Simulation summary

| Formula | Symmetry | System | Functional | Result | experimental value |
|---|---|---|---|---|---|
| WMoSe₄ | Pmmn | +1% uniaxial strain along [010] | PBE+D3(BJ) | lattice parameter a 3.277 angstrom; cell length b 12.88 angstrom; cell parameter along the c axis 5.677 angstrom; crystal density 8.252 g/cm^3; mean nearest-neighbour (NN) spacing 2.530 angstrom; shortest Mo–neighbor distance in the first coordination shell 2.529 angstrom | - |
| ZrNbTi₂O₈ | C222 | +0.8% biaxial strain in the (010) plane | DFT (PBE) | lattice parameter a 5.595 angstrom; cell length b 9.919 angstrom; cell parameter along the c axis 5.592 angstrom; crystal density 4.365 g/cm^3; mean nearest-neighbour (NN) spacing 2.005 angstrom; shortest Zr–neighbor distance in the first coordination shell 2.078 angstrom | - |
| Hf₂SnGeO₈ | Cmmm | - | r2SCAN meta-GGA | lattice parameter a 6.636 angstrom; cell length b 6.700 angstrom; cell parameter along the c axis 6.247 angstrom; crystal density 8.086 g/cm^3; mean nearest-neighbour (NN) spacing 1.974 angstrom; shortest Hf–neighbor distance in the first coordination shell 2.055 angstrom | - |
| La5CoSb3 | P63/mcm | - | DFT (PBE) | lattice parameter a 9.562 angstrom; cell parameter along the c axis 6.839 angstrom | - |
| CsTl2FeF5 | P4/mbm | - | PBE+U | lattice parameter a 7.588 angstrom; cell parameter along the c axis 6.715 angstrom | - |
| Ge₂OF₂ | C2/m | -0.5% biaxial strain in the (001) plane | r²SCAN+rVV10 | lattice parameter a 8.580 angstrom; cell parameter along the c axis 4.770 angstrom; crystal density 4.310 g/cm^3; shortest Ge–neighbor distance in the first coordination shell 1.893 angstrom; perpendicular strain ε⊥ along the (001) normal 0.275 % | - |
| In2Ga2P3Sb | Amm2 | +2% biaxial strain in the (010) plane | DFT (PBEsol) | lattice parameter a 4.167 angstrom; cell length b 8.162 angstrom; cell parameter along the c axis 11.95 angstrom; crystal density 4.769 g/cm^3; mean nearest-neighbour (NN) spacing 2.483 angstrom; shortest P–neighbor distance in the first coordination shell 2.407 angstrom | - |
| MnFeSe₂ | P-3m1 | -0.8% uniaxial strain along [0001] | DFT (PBE) | lattice parameter a 3.817 angstrom; cell parameter along the c axis 5.253 angstrom; crystal density 6.732 g/cm^3; mean nearest-neighbour (NN) spacing 2.519 angstrom; shortest Mn–neighbor distance in the first coordination shell 2.626 angstrom; longest Mn bond length in the first coordination shell 2.656 angstrom | - |
| Cr₈GeSi₁₃ | Cm | - | DFT (PBE) | lattice parameter a 21.86 angstrom; cell length b 3.173 angstrom; cell parameter along the c axis 8.178 angstrom; lattice angle β of the conventional cell 92.10 degrees | - |
| SnCuO₂ | P4mm | at 4 GPa | PBE+D3(BJ) | lattice parameter a 3.883 angstrom; cell parameter along the c axis 3.562 angstrom; crystal density 6.625 g/cm^3; mean nearest-neighbour (NN) spacing 2.038 angstrom; ⟨dNN⟩ (Cu site, 4-fold coordination) 1.969 angstrom | - |
| Mo3SnS5Se3 | P3m1 | - | PBE+D3(BJ) | lattice parameter a 3.308 angstrom; cell parameter along the c axis 24.39 angstrom; crystal density 5.776 g/cm^3; mean nearest-neighbour (NN) spacing 2.491 angstrom; shortest Se–neighbor distance in the first coordination shell 2.533 angstrom; longest Se bond length in the first coordination shell 2.542 angstrom | - |
| pyrite-type MgTe₂ | Pa-3 | -1.5% biaxial strain in the (111) plane | DFT (PBEsol) | lattice parameter a 6.956 angstrom; crystal density 5.519 g/cm^3; mean nearest-neighbour (NN) spacing 2.808 angstrom; shortest Mg–neighbor distance in the first coordination shell 2.891 angstrom; longest Mg bond length in the first coordination shell 2.916 angstrom; perpendicular strain ε⊥ along the (111) normal 1.101 % | unstrained MgTe2 (Pa-3): a = 7.025 Å (diffraction) |